First-principles data

Ba2SrTi3O9 (Pm, monoclinic), ε_biax = -0.8% in the (001) plane by rigid-ion Morse (force field) (remark: doubtful) -> energy relative to the unstrained structure 1.139 meV/atom, average in-plane stress (σ_xx + σ_yy)/2 (tensile > 0) -1.847 GPa
ordered TiSi0.5Ge0.5 (P-6m2, hexagonal) by rev-vdW-DF2 -> mean Fermi velocity ⟨v_F⟩ 3.134 10⁵ m/s
L12 Fe3Pt (Pm-3m, cubic), pressure: 3 GPa by PBE -> V/N 13 Å³/atom [expt.: Fe3Pt (Pm-3m) at ambient pressure: volume = 12.97 Å³/atom (diffraction)]
ordered Zr0.25Ti0.75O2 (Cmmm, orthorhombic) by MACE-MPA-0 (machine-learned potential) -> V/N 11 Å³/atom